DFT results

| crystal | symmetry | system | theory | remark | result | lab value |
|---|---|---|---|---|---|---|
| zinc blende SiGe | - | - | r2SCAN | - | polycrystalline shear modulus in the Voigt-Reuss-Hill approximation 62.78 GPa; modulus of elasticity (Hill average) 151.1 GPa; structural energy difference relative to the P-6m2 form -9.89 meV atom⁻¹; Hill-averaged Poisson ratio 0.203; calculated Vickers hardness (empirical relation) 9.480 GPa | - |
| hexagonal Mo<sub>2</sub>S<sub>3</sub>Se | P-6m2, #187 | - | r2SCAN+rVV10 | - | calculated bandgap 0.85 eV | Mo2S3Se (alloy, P63/mmc): optical gap 1.79 eV (1 layer, photoluminescence) |
| cubic PtNiSi | F-43m, #216 | (110) biaxial strain, ε = -3% | PBE | - | DOS within ~0.2 eV of E<sub>F</sub> 0.451 states/eV per atom; Fermi velocity averaged over the Fermi surface 6.099 10⁵ m/s | - |
| YTeCl | P63mc | on the lattice of BiTeCl | PBE+D3(BJ) | - | minimum optical phonon frequency ω<sub>min</sub> at the Γ point (imaginary modes negative) 22.98 cm⁻¹; average high-frequency dielectric constant 5.988; mean long-wavelength refractive index 2.447; signed birefringence (n<sub>ε</sub> − n<sub>ω</sub>) -0.506 | - |
| monoclinic Ta<sub>6</sub>WB<sub>7</sub> | C2/m, #12 | at the lattice parameters of Ta<sub>6</sub>WC<sub>7</sub> | LDA | - | calculated bandgap 0.00 eV | - |
| HfTeSe<sub>2</sub> | - | freestanding sheet | PBE | - | formation enthalpy -0.90 eV atom⁻¹ | - |
| orthorhombic Au<sub>4</sub>PbSnP<sub>4</sub> | Amm2, #38 | (001) biaxial strain, ε = -1.5% | r2SCAN | doubtful | DOS at E<sub>F</sub> 0.308 states/eV per atom | - |
| Na2YAuF6 | Fm-3m | - | PBE | - | minimum optical phonon frequency ω<sub>min</sub> at the Γ point (imaginary modes negative) -125.5 cm⁻¹ | - |
| rhombohedral HfSiC<sub>2</sub> | R3m, #160 | +1.5% [1-100] uniaxial strain, lateral dimensions fixed | PBE | - | static dielectric constant κ 16.7 | - |
| orthorhombic Nb<sub>2</sub>Ti<sub>2</sub>CN<sub>3</sub> | Cmmm, #65 | [001] axis strained uniaxially by -0.75% | TPSS | - | V/N 10.5 Å³ per atom | - |
| trigonal barium disilicide | P-3m1, #164 | at the lattice parameters of CaSi<sub>2</sub> | PBEsol | - | average nearest-neighbor distance ⟨d<sub>NN</sub>⟩ 2.566 Å; average distance from the Ba site to its 6 nearest neighbors 3.139 Å | - |
| monoclinic TiPtS<sub>2</sub>Se<sub>2</sub> | P2/m, #10 | - | LDA | - | formation enthalpy -0.84 eV atom⁻¹ | - |
| L12 NbCo<sub>3</sub> | Pm-3m, #221 | - | PBEsol | - | elastic tensor component C<sub>44</sub> 177.6 GPa; Hill-averaged Poisson ratio 0.269; longitudinal acoustic velocity (polycrystalline average) 6.818 km/s; polycrystalline shear wave velocity 3.831 km/s; Debye temperature from elastic wave velocities 562.1 K | - |
| antifluorite lithium telluride | - | - | GW (G₀W₀@PBE) | - | calculated direct band gap 4.513 eV | - |
| rhombohedral BaFe<sub>2</sub>TiO<sub>6</sub> | R3, #146 | [0001] axis strained uniaxially by -1% | r2SCAN | - | lattice parameter a 5.355 Å; lattice constant c 14.15 Å; calculated density 5.568 g cm⁻³; average nearest-neighbor distance ⟨d<sub>NN</sub>⟩ 2.010 Å; distance from oxygen to the closest atom in its first coordination shell 1.922 Å; first-shell O bond distance (max.) 2.195 Å | - |
| hexagonal Ag<sub>2</sub>Hg | P6/mmm, #191 | - | PBE+D3(BJ) | - | V/N 18.8 Å³ per atom | - |